perovskite RbCoF₃; r²SCAN+U; site-resolved spin magnetic moment of Co: 2.64 μ_B [measured: RbCoF3 (phase not stated): ordered moment = 3 μB (for Co, 4.2 K)]
CdI2-type CoBr₂; r²SCAN+rVV10; site-resolved spin magnetic moment of Co: 2.58 μ_B [measured: ordered moment = 2.86 μB (for Co, 4.2 K)]
perovskite KCoF₃; r²SCAN+D3; site-resolved spin magnetic moment of Co: 2.57 μ_B [measured: ordered moment = 3.3 μB (perovskite, for Co)]
tetragonal CoGa₃ [P4₂/mnm]; rev-vdW-DF2; site-resolved spin magnetic moment of Co: 0.00 μ_B
B20 CoSi [P2₁3]; PBE0; site-resolved spin magnetic moment of Co: 1.17 μ_B
Heusler Co₂TiSi; OFR2; site-resolved spin magnetic moment of Co: 1.05 μ_B; site-resolved spin magnetic moment of Ti: 0.01 μ_B
L21 Co₂TiAl; RPBE; site-resolved spin magnetic moment of Co: 0.66 μ_B [measured: ordered moment = 0.35 μB (for Co)]
cubic Co₂FeSi [Fm3̄m]; LAK; site-resolved spin magnetic moment of Co: 1.61 μ_B; site-resolved spin magnetic moment of Fe: 3.20 μ_B [measured: ordered moment = 1.2 μB (L2_1 full Heusler, for Co, 300 K, XMCD at L2), ordered moment = 2.6 μB (L2_1 full Heusler, for Fe, 300 K, XMCD at L2)]